Al1 Ir1 Zn2 (space group I-4m2, No. 119) by r2SCAN => N(E) within ~0.2 eV of EF 0.288 states/eV per atom, ⟨vF⟩ 6.353 10⁵ m/s, Drude plasma energy ħω_p averaged over directions 5.012 eV, basal-plane Drude plasma energy ħω_p 5.401 eV, Drude plasma frequency for light polarized along c 4.126 eV, directionally averaged resistivity–mean free path product 13.59 10⁻¹⁶ Ω m²
Cu1 Mg1 O2 (space group P4/mmm, No. 123) by BLYP => N(E) within ~0.2 eV of EF 0.185 states/eV per atom, ⟨vF⟩ 6.334 10⁵ m/s, elastic constant C11 324.3 GPa, elastic constant C12 199.5 GPa, elastic constant C13 -2.96 GPa, elastic constant C33 211.7 GPa
Al3 Cu1 Ni1 Pt1 (space group P3m1, No. 156), uniaxial [1-100] strain of +2.4%, laterally clamped by r2SCAN => N(E) within ~0.2 eV of EF 0.241 states/eV per atom, Drude plasma energy ħω_p averaged over directions 5.971 eV, directionally averaged resistivity–mean free path product 12.57 10⁻¹⁶ Ω m², uniaxial stress σ (positive in tension) 6.143 GPa
Cu1 Sb1 Sn2 (space group R-3m, No. 166) by v2-sregTM => N(E) within ~0.2 eV of EF 0.473 states/eV per atom, ⟨vF⟩ 9.509 10⁵ m/s
CaCuB (space group P-6m2) by rVV10 => N(E) within ~0.2 eV of EF 0.734 states/eV per atom
Al3 Ga1 N2 Sb2 (space group P3m1, No. 156) by optB88-vdW => N(E) within ~0.2 eV of EF 0.263 states/eV per atom
FeB (iron monoboride) (space group Pnma, No. 62), lattice parameters set to VB values by LDA => N(E) within ~0.2 eV of EF 1.005 states/eV per atom, near-EF spin polarization -55.84 %, largest local spin magnetic moment μ_spin 1.337 μ_B [experiment: unstrained FeB (Pnma): ordered moment 1.1 μB (for Fe, 4 K, magnetisation)]
Hf1 P4 Ta3 (space group Pm-3m, No. 221) by PBEsol (remark: doubtful) => N(E) within ~0.2 eV of EF 0.690 states/eV per atom
Lu1 Sc1 Si1 (space group I4/mmm, No. 139) by PBEsol+U => N(E) within ~0.2 eV of EF 1.196 states/eV per atom
Ta2C (tantalum hemicarbide) (space group R-3m, No. 166), lattice parameters set to Zr2C values by HSE06 => N(E) within ~0.2 eV of EF 0.391 states/eV per atom, ⟨vF⟩ 3.288 10⁵ m/s
Ba2IrZnN (space group P4/mmm), +2% uniaxial strain along [110], other dimensions held by PBEsol => N(E) within ~0.2 eV of EF 0.463 states/eV per atom, E(ε) − E(0) 2.073 meV/atom, uniaxial stress σ (positive in tension) 1.302 GPa
Ag1 Cd2 Zn1 (space group P4mm, No. 99) by r2SCAN => N(E) within ~0.2 eV of EF 0.274 states/eV per atom, ⟨vF⟩ 11.50 10⁵ m/s, Drude plasma energy ħω_p averaged over directions 8.685 eV, basal-plane Drude plasma energy ħω_p 8.668 eV, Drude plasma frequency for light polarized along c 8.718 eV, directionally averaged resistivity–mean free path product 9.830 10⁻¹⁶ Ω m²
Al1 Pt1 Ta1 (space group I4mm, No. 107) by LDA => N(E) within ~0.2 eV of EF 0.316 states/eV per atom, ⟨vF⟩ 4.306 10⁵ m/s
Ag3 Zr1 (space group P6_3/mmc, No. 194) by r²SCAN-L => N(E) within ~0.2 eV of EF 0.858 states/eV per atom
CoGe2 (cobalt digermanide) (space group Fm-3m, No. 225) by SCAN+rVV10 => N(E) within ~0.2 eV of EF 0.416 states/eV per atom, ⟨vF⟩ 6.547 10⁵ m/s
Au2 Pt1 (space group C2/m, No. 12) by LDA => N(E) within ~0.2 eV of EF 0.534 states/eV per atom
Ca2CuO3 (dicalcium cuprate) (space group Immm, No. 71), (100)-plane biaxial strain: +1% by HSE06 => N(E) within ~0.2 eV of EF 0.088 states/eV per atom, E(ε) − E(0) 2.815 meV/atom, average in-plane normal stress (+ tensile, − compressive) 3.556 GPa
C1 Li1 Ni1 Rh2 (space group P4/mmm, No. 123), lattice parameters set to MgRh2NiC values by MS1 => N(E) within ~0.2 eV of EF 0.414 states/eV per atom, near-EF spin polarization -53.85 %, largest local spin magnetic moment μ_spin 0.569 μ_B
Al3 Ni1 W2 (space group R-3m, No. 166) by MS-B86bl => N(E) within ~0.2 eV of EF 0.410 states/eV per atom
Ge2 Lu1 Sc1 (space group Amm2, No. 38) by HSE06 => N(E) within ~0.2 eV of EF 0.372 states/eV per atom, ⟨vF⟩ 6.226 10⁵ m/s
Nb1 Rh7 (space group Fm-3m, No. 225) by OFR2 => N(E) within ~0.2 eV of EF 0.979 states/eV per atom
Bi2Te3-type indium(III) telluride by LDA => N(E) within ~0.2 eV of EF 0.335 states/eV per atom
Cs2AuCdI (space group P4/nmm), at 2 GPa by HSEsol+SOC => N(E) within ~0.2 eV of EF 0.238 states/eV per atom
Ag1 Nb2 Ta1 W4 (space group C2/m, No. 12) by rev-vdW-DF2 => N(E) within ~0.2 eV of EF 0.772 states/eV per atom
Ca1 In2 Ni3 (space group P6/mmm, No. 191) by revTPSS => N(E) within ~0.2 eV of EF 0.426 states/eV per atom
MgLa2Y (space group P4mm), +1.6% biaxial strain in the (001) plane by SOGGA => N(E) within ~0.2 eV of EF 1.237 states/eV per atom, ⟨vF⟩ 2.881 10⁵ m/s, E(ε) − E(0) 1.183 meV/atom, average in-plane normal stress (+ tensile, − compressive) 0.443 GPa
Ge2 Hf1 Mo1 (space group R-3m, No. 166) by PBEsol => N(E) within ~0.2 eV of EF 0.592 states/eV per atom, ⟨vF⟩ 3.057 10⁵ m/s, arithmetic mean of the Voigt and Reuss shear moduli 48.80 GPa, Hill Young's modulus EH 131.9 GPa, elastic constant C11 215.1 GPa, elastic constant C12 99.41 GPa
L12 CrPd3 by r2SCAN (remark: not the ground state) => N(E) within ~0.2 eV of EF 1.386 states/eV per atom, ⟨vF⟩ 2.580 10⁵ m/s, near-EF spin polarization 53.86 %, largest local spin magnetic moment μ_spin 3.443 μ_B
Ag3 La2 Zn1 (space group Cm, No. 8) by r2SCAN => N(E) within ~0.2 eV of EF 0.759 states/eV per atom, Drude plasma energy ħω_p averaged over directions 3.669 eV, directionally averaged resistivity–mean free path product 16.07 10⁻¹⁶ Ω m²
YScCu (space group P4/nmm) by HSE06 => N(E) within ~0.2 eV of EF 0.900 states/eV per atom
Co1 La2 Sn1 (space group R3m, No. 160), (11-20)-plane biaxial strain: +1.6% by PBEsol => N(E) within ~0.2 eV of EF 0.920 states/eV per atom, ⟨vF⟩ 2.400 10⁵ m/s, E(ε) − E(0) 2.515 meV/atom, average in-plane normal stress (+ tensile, − compressive) 0.986 GPa
Al1 Ca1 Cu1 (space group P4/nmm, No. 129), lattice parameters set to CaPtAl values by HSE06 => N(E) within ~0.2 eV of EF 0.398 states/eV per atom